Computed values

Fe2Co3Ni3 [P-4m2]
functional: DFT (PBEsol)
lattice parameter a: 3.507 Å
lattice parameter c: 6.881 Å

MgTiO3, sheet
functional: hybrid DFT (HSE06)
calculated largest energy gap near the Fermi level: 5.037 eV
calculated ε(lowest unoccupied) − ε(highest occupied): 5.037 eV

LiPd2Tl [I4/mmm], Pb at the Tl position, 1 in 8
functional: DFT (PBE)
substitution energy E_sub: -0.15 eV

TiTaRu2 [P4/mmm], (110) surface, 6.5 Å film
functional: DFT (PBE)
remark: doubtful
density of states within about 0.2 eV of the Fermi energy: 0.780 states/eV per atom

BaS2 [C2/c]
functional: DFT (LDA)
atomic volume: 27.3 A^3/atom
experimental value: volume 29.04 Å³/atom (diffraction)

KO3Br [R3m]
functional: PBE+D4
atomic volume: 17.4 A^3/atom
experimental value: volume 16.95 Å³/atom (diffraction)

SnGeBi4Te8 [Cm], 2D form, 1 layer
functional: PBE+D3(BJ)
cleaving energy: 0.48 J m⁻²

MgZrSb2 [R-3m], (11-20) surface, 6.0 Å film
functional: DFT (PBEsol)
work function Φ: 4.48 eV